Calculated properties

Calculations on VFe2Al (space group Fm-3m) (-1.5% uniaxial strain along [001]) with PBEsol (remark: doubtful) yield a DOS within ~0.2 eV of E_F of 0.098 states/eV per atom.
With r2SCAN, we obtain for VTaSe5 (space group No. 107) a DOS within ~0.2 eV of E_F of 0.638 states/eV per atom.
With PBE, we obtain for Ta2VC3 (space group P-3m1) (-0.8% uniaxial strain along [0001]) a DOS within ~0.2 eV of E_F of 0.407 states/eV per atom, an E_strain of 0.919 meV atom⁻¹ and a longitudinal stress in uniaxial tension (+) or compression (−) of -3.515 GPa.
With r2SCAN, we obtain for NiCo2Si6 (space group No. 164) (-1.5% biaxial strain in the (0001) plane) a DOS within ~0.2 eV of E_F of 0.222 states/eV per atom.
Calculations on WAl (space group Cmcm) with WC yield a DOS within ~0.2 eV of E_F of 0.620 states/eV per atom and an average Fermi velocity of 3.935 10⁵ m/s.
With r2SCAN, we obtain for InCu (space group No. 221) a DOS within ~0.2 eV of E_F of 0.382 states/eV per atom, an average Fermi velocity of 10.88 10⁵ m/s and an energy relative to the Imma phase of 43.90 meV atom⁻¹.
Calculations on antiperovskite InLa3N with WC yield a DOS within ~0.2 eV of E_F of 0.531 states/eV per atom.
With revTPSS, we obtain for SnHg4SeTe4 (space group R3m) a DOS within ~0.2 eV of E_F of 0.366 states/eV per atom.
With AM05, we obtain for HfN (space group No. 225) (on the lattice of TiN) a DOS within ~0.2 eV of E_F of 0.240 states/eV per atom and an average Fermi velocity of 13.04 10⁵ m/s.
With LDA, we obtain for Al2CoIr (space group No. 123) a DOS within ~0.2 eV of E_F of 0.351 states/eV per atom, an average Fermi velocity of 3.553 10⁵ m/s and a largest local magnetic moment (spin contribution) of 0.000 Bohr magnetons.
Calculations on Bi2Ag (space group No. 139) (on the lattice of AgIn2) with PBEsol yield a DOS within ~0.2 eV of E_F of 0.445 states/eV per atom and an average Fermi velocity of 10.85 10⁵ m/s.
With PBE, we obtain for PdScC2 (space group No. 129) a DOS within ~0.2 eV of E_F of 0.389 states/eV per atom.
Calculations on Al6CuIrMo (space group No. 107) with r2SCAN yield a DOS within ~0.2 eV of E_F of 0.384 states/eV per atom.
Calculations on MoZrN2 (space group No. 164) (-2% uniaxial strain along [1-100]) with PBE yield a DOS within ~0.2 eV of E_F of 0.318 states/eV per atom, an average Fermi velocity of 3.461 10⁵ m/s, an E_strain of 5.229 meV atom⁻¹ and a longitudinal stress in uniaxial tension (+) or compression (−) of -7.619 GPa.
With PBEsol, we obtain for FePd3 (space group No. 221) (on the lattice of Ni3Fe) a DOS within ~0.2 eV of E_F of 1.004 states/eV per atom, an average Fermi velocity of 3.247 10⁵ m/s, a spin polarization around the Fermi energy of -47.94 %, a Hill shear modulus of 195.6 GPa, a VRH Young's modulus of 534.7 GPa and a C11 of 805.3 GPa.
With WC, we obtain for MoWGeSi3 (space group No. 38) (+3% uniaxial strain along [100]) (remark: doubtful) a DOS within ~0.2 eV of E_F of 0.111 states/eV per atom.
With PBE, we obtain for PdCo (space group No. 166) (+2.25% uniaxial strain along [0001]) a DOS within ~0.2 eV of E_F of 1.175 states/eV per atom, an average Fermi velocity of 3.410 10⁵ m/s, a spin polarization around the Fermi energy of -74.31 %, a largest local magnetic moment (spin contribution) of 1.934 Bohr magnetons, an E_strain of 5.678 meV atom⁻¹ and a longitudinal stress in uniaxial tension (+) or compression (−) of 6.031 GPa. When unstrained PdCo (phase not stated) is measured, the ordered moment is 2 μB (for Co, neutron diffraction).
With PBE, we obtain for TaC (space group No. 194) a DOS within ~0.2 eV of E_F of 0.445 states/eV per atom.
Calculations on Fe6ZnGa (space group P2/m) with WC yield a DOS within ~0.2 eV of E_F of 0.697 states/eV per atom, a spin polarization around the Fermi energy of -9.30 % and a largest local magnetic moment (spin contribution) of 2.430 Bohr magnetons.
With PBEsol, we obtain for 2H-AgNiO2 (space group P63/mmc) (on the lattice of AuNiO2) a DOS within ~0.2 eV of E_F of 0.591 states/eV per atom, a spin polarization around the Fermi energy of 56.30 % and a largest local magnetic moment (spin contribution) of 0.539 Bohr magnetons. Experimentally, unstrained AgNiO2 (2H delafossite, charge-ordered tripled cell, P6322) has an ordered moment of 1.552 μB (for Ni, 4 K, neutron powder diffraction).
Calculations on PtCo6Mn (space group No. 123) with PBEsol yield a DOS within ~0.2 eV of E_F of 1.594 states/eV per atom, a spin polarization around the Fermi energy of -16.87 % and a largest local magnetic moment (spin contribution) of 1.518 Bohr magnetons.
With PW91, we obtain for Al3CuNi2 (space group No. 99) (+2.4% uniaxial strain along [001]) a DOS within ~0.2 eV of E_F of 0.347 states/eV per atom, an E_strain of 2.782 meV atom⁻¹ and a longitudinal stress in uniaxial tension (+) or compression (−) of 2.833 GPa.
With vdW-DF-cx, we obtain for ZnGeSi2N4 (space group No. 82) a DOS within ~0.2 eV of E_F of 0.078 states/eV per atom.
With PBEsol, we obtain for CrNbC (space group No. 129) a DOS within ~0.2 eV of E_F of 0.551 states/eV per atom.
With PBEsol, we obtain for β-AlCo a DOS within ~0.2 eV of E_F of 0.411 states/eV per atom, an average Fermi velocity of 3.245 10⁵ m/s and an energy relative to the Cm phase of -241.4 meV atom⁻¹.
Calculations on CrWSi4 (space group No. 65) (-0.8% biaxial strain in the (001) plane) with r2SCAN yield a DOS within ~0.2 eV of E_F of 0.074 states/eV per atom.
With PW91, we obtain for Li2NiIn (space group F-43m) a DOS within ~0.2 eV of E_F of 0.483 states/eV per atom, an average Fermi velocity of 6.595 10⁵ m/s, a Hill shear modulus of 26.59 GPa, a VRH Young's modulus of 69.72 GPa, a C11 of 76.38 GPa and a C12 of 54.12 GPa.
Calculations on Au2ZnSnSe4 (space group I-42m) with PBEsol (remark: doubtful) yield a DOS within ~0.2 eV of E_F of 0.147 states/eV per atom.
With LDA (VWN), we obtain for Ru2Cu (space group P4/mmm) a DOS within ~0.2 eV of E_F of 1.508 states/eV per atom and an average Fermi velocity of 3.783 10⁵ m/s.
Calculations on Ag6AuPd (space group No. 123) (-1.6% biaxial strain in the (001) plane) with vdW-DF-cx yield a DOS within ~0.2 eV of E_F of 0.207 states/eV per atom.
With PW91, we obtain for Cu2SrGe2 (space group No. 139) a DOS within ~0.2 eV of E_F of 0.313 states/eV per atom.
With PBEsol, we obtain for BiAgCs2I6 (space group No. 123) a DOS within ~0.2 eV of E_F of 0.149 states/eV per atom.